DFT results

We ran PBEsol on a two-dimensional structure of ZnCl2 and found that its unit-cell parameter a is 3.521 Å, its mean nearest-neighbour distance is 2.446 Å and its thickness d from the bottommost to the topmost atom is 2.720 Å. When cubic perovskite MoBaO3 (Pm-3m) is calculated with r²SCAN, the unit-cell parameter a is 4.042 Å, the density is 7.072 g/cm³ and the mean nearest-neighbour distance is 2.188 Å. In the lab, it shows a = 4.04 Å (cubic perovskite) and a density of 7.08 g/cm³ (cubic perovskite, theoretical density). We ran PBE on NiCo2Fe3 (Cmmm) (+0.75% isotropic strain within the (010) plane) and found that its unit-cell parameter a is 3.937 Å, its lattice constant b is 11.65 Å, its c-axis lattice parameter is 3.027 Å, its density is 8.229 g/cm³, its mean nearest-neighbour distance is 2.457 Å and its shortest Co–neighbor distance in the first coordination shell is 2.443 Å. We ran PBEsol on MgGeN2 (P3m1) (at a pressure of 12 GPa) and found that its unit-cell parameter a is 3.132 Å, its c-axis lattice parameter is 5.241 Å, its density is 4.662 g/cm³, its mean nearest-neighbour distance is 1.841 Å and its mean distance between the Ge site and its first-shell neighbors is 1.737 Å. In experiments on MgGeN2 (Pna21) at ambient pressure, the density is 4.41 g/cm³ (X-ray density, X-ray powder diffraction). We ran PBEsol on W4K3O12 (Im-3m) (at a pressure of 4 GPa) and found that its unit-cell parameter a is 7.729 Å, its density is 7.515 g/cm³, its mean nearest-neighbour distance is 2.057 Å, its shortest O–neighbor distance in the first coordination shell is 1.932 Å, its maximum distance from O to its first-shell neighbors is 1.932 Å and its relative volume change is -1.679 %. We ran PBEsol on collapsed tetragonal CaFe2As2 (I4/mmm) (-2.4% biaxial strain in the (110) plane) and found that its unit-cell parameter a is 3.917 Å, its c-axis lattice parameter is 9.949 Å, its density is 6.568 g/cm³, its mean nearest-neighbour distance is 2.421 Å, its shortest As–neighbor distance in the first coordination shell is 2.269 Å and its maximum distance from As to its first-shell neighbors is 2.269 Å. Experiment gives unstrained CaFe2As2 (tetragonal ThCr2Si2 type, I4/mmm) a = 3.885 Å (300 K, diffraction). When Co3IrGeSi3 (R3) (at a pressure of 5 GPa) is calculated with PBEsol, the unit-cell parameter a is 6.332 Å, the c-axis lattice parameter is 7.870 Å, the density is 9.586 g/cm³, the mean nearest-neighbour distance is 2.335 Å, the shortest Co–neighbor distance in the first coordination shell is 2.324 Å and the maximum distance from Co to its first-shell neighbors is 2.801 Å. When MoW2NbSe8 (Pmm2) (-2.25% isotropic strain within the (010) plane) is calculated with PBE+D3(BJ), the unit-cell parameter a is 3.243 Å, the lattice constant b is 12.75 Å, the c-axis lattice parameter is 5.618 Å, the density is 8.494 g/cm³, the mean nearest-neighbour distance is 2.528 Å and the shortest Mo–neighbor distance in the first coordination shell is 2.522 Å. When ordered Mg0.5Cd0.5S (R-3m) (-1.5% isotropic strain within the (0001) plane) is calculated with PBE, the unit-cell parameter a is 3.740 Å, the c-axis lattice parameter is 18.81 Å, the density is 4.390 g/cm³, the mean nearest-neighbour distance is 2.643 Å, the shortest Cd–neighbor distance in the first coordination shell is 2.722 Å and the maximum distance from Cd to its first-shell neighbors is 2.722 Å. We ran PBEsol on 2H-ScCuO2 and found that its unit-cell parameter a is 3.201 Å, its c-axis lattice parameter is 11.30 Å, its density is 4.653 g/cm³, its mean nearest-neighbour distance is 1.889 Å, its shortest Sc–neighbor distance in the first coordination shell is 2.106 Å and its maximum distance from Sc to its first-shell neighbors is 2.106 Å. In experiments on it, a = 3.215, c = 11.386 Å (290 K, diffraction). When VMnNa2F7 (Imma) is calculated with PBE+U, the unit-cell parameter a is 7.530 Å, the lattice constant b is 10.76 Å and the c-axis lattice parameter is 7.689 Å. When Na4LiF5 (R-3m) is calculated with PBEsol, the unit-cell parameter a is 3.196 Å, the c-axis lattice parameter is 39.41 Å, the density is 2.770 g/cm³, the mean nearest-neighbour distance is 2.252 Å, the shortest Na–neighbor distance in the first coordination shell is 2.296 Å and the maximum distance from Na to its first-shell neighbors is 2.297 Å. We ran PBEsol on VOF (R-3m) and found that its unit-cell parameter a is 3.341 Å, its c-axis lattice parameter is 17.68 Å, its density is 5.010 g/cm³ and its mean nearest-neighbour distance is 2.055 Å. Experimentally, VOF (rutile, P42/mnm) has a density of 4.46 g/cm³ (directly observed density). When ordered AlAs0.5P0.5 (R3m) is calculated with PBEsol, the unit-cell parameter a is 3.942 Å, the c-axis lattice parameter is 38.63 Å, the density is 3.064 g/cm³, the mean nearest-neighbour distance is 2.398 Å, the shortest P–neighbor distance in the first coordination shell is 2.370 Å and the maximum distance from P to its first-shell neighbors is 2.397 Å. We ran PBEsol on cuprite-type Ag2O and found that its unit-cell parameter a is 4.716 Å, its density is 7.340 g/cm³ and its mean nearest-neighbour distance is 2.042 Å. As measured, Ag2O (Pn-3m) has a = 4.72 Å (cuprite) and a density of 7.2 g/cm³ (cubic, 298 K). We ran PBE+U on Pd2EuSb2 (P4/nmm) and found that its unit-cell parameter a is 4.702 Å and its c-axis lattice parameter is 10.71 Å. When Pd2EuSb2 (P4/nmm) is measured, a = 4.624, c = 10.561 Å.